CdV2O6 [C2/m, #12]; PET-OMAD-S (machine-learned potential); volume 14.2 Å³/atom; vs observed: volume 12.01 Å³/atom (diffraction)
NbTaW2Si2 [Fmm2, #42]; OFR2; volume 15.1 Å³/atom